Simulation summary

MACE-MPA-0 (machine-learned potential) run on Cu2AgSn (No. 225), ε_biax = +0.75% in the (001) plane finished: strain energy = -0.059 meV per atom, mean biaxial stress (tension positive) = -0.073 GPa
DFT (PBEsol) run on CdCu2O3 (No. 156), ε_biax = +1.6% in the (0001) plane finished: net spin moment = 0.10 Bohr magnetons per atom
DFT (PBE) run on HfSSe, two-dimensional structure finished: ionisation energy = 5.82 eV
PBE0@PBE run on ZrHfO4 (P21/c) finished: theoretical Eg = 6.44 eV
PET-OMAD-S (machine-learned potential) run on Ga6PAs5 (No. 156) finished: lowest zone-centre optic mode frequency (negative when imaginary) = 36.55 cm-1
DFT (PBE) run on AgCo2Ni (No. 25) finished: volume per atom = 12.7 Å3/atom
rigid-ion Morse (force field) run on B1 zinc oxide finished: volume per atom = 9.1 Å3/atom [expt.: ZnO (P63mc): volume 11.90 Å³/atom (298 K, diffraction)]
HSE06@PBE run on ordered PbZr0.5Hf0.5O3 (No. 25), ε_biax = +1% in the (001) plane finished: theoretical Eg = 3.21 eV
SevenNet-0 (machine-learned potential) run on zincblende aluminum phosphide (No. 216) finished: empirical-model Hv = 4.633 GPa, longitudinal sound velocity vl (polycrystalline) = 7.415 km s⁻¹, transverse elastic wave velocity in the polycrystal = 3.645 km s⁻¹, Debye temperature (elastic) = 442.8 K [expt.: Vickers hardness 9.4 GPa (zincblende), Debye temperature 687 K (300 K)]
rev-vdW-DF2 run on TaWSe4 (No. 187) finished: electronic density of states near the Fermi level (within about 0.2 eV) = 0.419 states/eV per atom
DFT-LDA run on CoNi2Pd (No. 65) finished: electronic density of states near the Fermi level (within about 0.2 eV) = 1.468 states/eV per atom, mean magnitude of the group velocity on the Fermi surface = 2.282 10⁵ m/s, spin polarization near EF = -77.81 %, largest atomic spin magnetic moment = 1.806 μ_B
DFT (PBEsol) run on ordered CaI0.25Br1.75 (No. 8) finished: CBM effective mass = 0.73 m₀
DFT (PBEsol) run on 4H-germanium, ε_biax = +1.5% in the (10-10) plane finished: volume per atom = 23.5 Å3/atom [expt.: unstrained Ge (Fd-3m): volume 22.63 Å³/atom (diffraction)]
DFT-LDA run on Ti3Nb2N5 (No. 166), under an applied pressure of 12 GPa finished: unit-cell parameter a = 2.957 Å, c = 36.79 Å, density = 7.143 g/cm³, mean distance to the closest neighbouring atom = 2.084 Å, d_min(N–first shell) = 2.061 Å, maximum distance from N to its first-shell neighbors = 2.156 Å
PW91 run on CsLuSeTe (No. 25) (remark: doubtful: it includes the strain energy of another functional's geometry) finished: enthalpy of formation = -1.37 eV atom⁻¹
RPBE run on Ti2HfCN2 (No. 156), ε_biax = -1.2% in the (0001) plane finished: electronic density of states near the Fermi level (within about 0.2 eV) = 0.371 states/eV per atom, strain energy = 5.265 meV per atom, mean biaxial stress (tension positive) = -6.382 GPa